First-principles data

At the WC level, S_Se in wurtzite MgSe (1 in 18) (remark: doubtful: it includes the strain energy of another functional's geometry) shows a substitutional energy of -0.47 eV. According to rev-vdW-DF2, NiS6F2 (space group P-1, triclinic) has an E_form of -0.59 eV per atom. According to r2SCAN meta-GGA, Al4ZnAg3Ba2 (space group P-4m2, tetragonal) has a unit-cell edge length a of 4.580 Å and a length of lattice vector c of 11.20 Å. According to HSE06 hybrid DFT, the (11-20) surface of CaNiO3 (space group R-3c) (5.3 Å film) has an electron affinity (EA) of 5.74 eV. At the r2SCAN meta-GGA level, Al4Ru6WTi (space group Pmmm, orthorhombic) shows a unit-cell edge length a of 3.044 Å, a unit-cell edge length b of 4.276 Å, a length of lattice vector c of 12.72 Å, a D_calc of 9.491 g/cc, a nearest-neighbor distance averaged over all atoms of 2.579 Å and a mean bond length at the Ru site for 8-fold coordination of 2.617 Å. According to HSE06 hybrid DFT, S_Cl in a sheet of WO2Cl2 (25% S) (remark: doubtful) has an ionization energy of 7.97 eV. At the PET-MAD-S 1.6 (machine-learned potential) level, WMoNb2Ta8 (space group I4/mmm, tetragonal) shows a bulk modulus of 143 GPa. According to DFT (PBEsol), Vac_Si[0] (site 4 of 6) in Ge4Si3 (space group Cm, monoclinic) (42-atom cell, Ge-rich) (remark: doubtful: a label or description may not fit the structure that was computed) has a defect formation enthalpy ΔH_f of 2.54 eV. According to HISS, a sheet of Sn2O3 (space group C2/m) (2 layers) has an ionization energy of 5.96 eV. According to PET-OMat-S (machine-learned potential), YbFe4Ge2 (space group P42/mnm) has an atomic volume of 13.8 A^3/atom. In the lab, it shows a volume of 14.47 Å³/atom (diffraction). According to HSE06 hybrid DFT, Vac_C[0] (next to 3 Mo and 1 Si) in MoSi2C3 (space group P6_3mc, hexagonal) (48-atom cell, from the pure elements) (remark: doubtful: it includes the strain energy of another functional's geometry) has a defect formation enthalpy ΔH_f of 0.96 eV. At the HSE06 hybrid DFT level, an InTiHfN(11-20) slab (space group P-3m1, trigonal) (7.9 Å film) shows a work function φ of 3.39 eV. According to DFT-LDA, Ba3SnCl2 (space group Immm) has an atomic volume of 34.3 A^3/atom. According to r2SCAN meta-GGA, Al substituting for Fe in Na2FeSe2 (space group Ibam) (1 in 6) (remark: not the ground state) has a total magnetization of the cell of 19 Bohr magnetons and a largest single-site spin moment (m_max) of 3.377 Bohr magnetons. According to HISS, IrLaO5 (space group C2/c, monoclinic) has an electronic density of states near the Fermi level (within about 0.4 eV) of 0.001 states/eV per atom and a largest single-site spin moment (m_max) of 0.815 Bohr magnetons. At the r2SCAN meta-GGA level, an AlFe3Sc2(10-10) slab (space group P6_3/mmc, hexagonal) (12.9 Å film) shows a net magnetic moment μ of 0.91 μ_B/atom. At the MS0 level, InRhLa (space group P-62m, hexagonal) (remark: doubtful: it includes the strain energy of another functional's geometry) shows an E_form of -0.77 eV per atom. According to DFT (PBEsol), a neutral Mo vacancy in VWMoRu (space group F-43m) (32-atom cell, from the pure elements) has a defect formation enthalpy ΔH_f of 2.25 eV. At the HSE06 hybrid DFT level, As_Te (3-fold site) in ZrInAgTe3 (space group P-1, triclinic) (1 in 18) (remark: doubtful: it includes the strain energy of another functional's geometry) shows a substitutional energy of 0.75 eV. According to rVV10, a free-standing 2D crystal of BSe (space group Fmm2, orthorhombic) (4 layers) has an electron affinity (EA) of 3.36 eV. According to r2SCAN meta-GGA, As_P (next to 3 Mn and 6 Rh) in RhMnP (space group P-62m, hexagonal) (1 in 9) has an electronic density of states near the Fermi level (within about 0.4 eV) of 0.439 states/eV per atom, a spin polarisation of the electronic states near the Fermi level of -29.54 %, a total magnetization of the cell of 29.77 Bohr magnetons and a largest single-site spin moment (m_max) of 3.705 Bohr magnetons. At the DFT (PBEsol) level, chalcopyrite AgGaS2 (space group I-42d) shows a calculated width of the largest electronic gap close to E_F of 0.928 eV and a calculated gap between the highest occupied and lowest unoccupied levels of 0.928 eV. Measurements on it find a band gap of 2.7 eV (300 K, thermal gap). According to r2SCAN+SOC, a W3VTa2(110) slab (space group P4/mmm, tetragonal) (4.5 Å film) has a calculated band gap of 0.00 eV. According to r2SCAN meta-GGA, the (11-20) surface of Al2PAs (space group R-3m) (9.0 Å film) has an electronic density of states near the Fermi level (within about 0.2 eV) of 0.121 states/eV per atom. According to LAK, ordered WGe0.2Si1.8 (space group I4mm, tetragonal) (remark: doubtful: it includes the strain energy of another functional's geometry) has an E_form of -0.17 eV per atom. At the r2SCAN meta-GGA level, the (10-10) surface of LaVN2 (space group P3121) (6.4 Å film) (remark: doubtful) shows a work function φ of 3.21 eV. According to r2SCAN+D3(BJ), a neutral Se vacancy in TaMo3S7Se (space group P3m1) (48-atom cell, from the pure elements) has a defect formation enthalpy ΔH_f of 2.96 eV. According to r2SCAN meta-GGA, a Zn5Au(010) slab (space group P2_1/m, monoclinic) (4.0 Å film) has a surface formation energy of 1.09 J/m2. According to r2SCAN meta-GGA, Vac_Ti[0] (site 4 of 4) in Al11NbTi4 (space group P4mm, tetragonal) (64-atom cell, from the pure elements) has a defect formation enthalpy ΔH_f of 2.04 eV. According to r2SCAN meta-GGA, a Zn2AuNi3(101) slab (space group P4/mmm, tetragonal) (8.0 Å film) has an electronic density of states near the Fermi level (within about 0.2 eV) of 0.589 states/eV per atom. At the DFT-LDA level, a Ga2Zn2Sc(100) slab (space group I4/mmm, tetragonal) (5.9 Å film) (remark: doubtful) shows an electronic density of states near the Fermi level (within about 0.2 eV) of 0.916 states/eV per atom. At the r2SCAN meta-GGA level, Zn_Ta (6-fold site) in epsilon-TaN (space group P-62m, hexagonal) (1 in 18) shows a unit-cell edge length a of 5.204 Å, a length of lattice vector c of 2.906 Å, a ⟨d_NN⟩ (dopant site, 6-fold coordination) of 2.202 Å and a ΔV/V (per-atom volumes) of 0.012 %.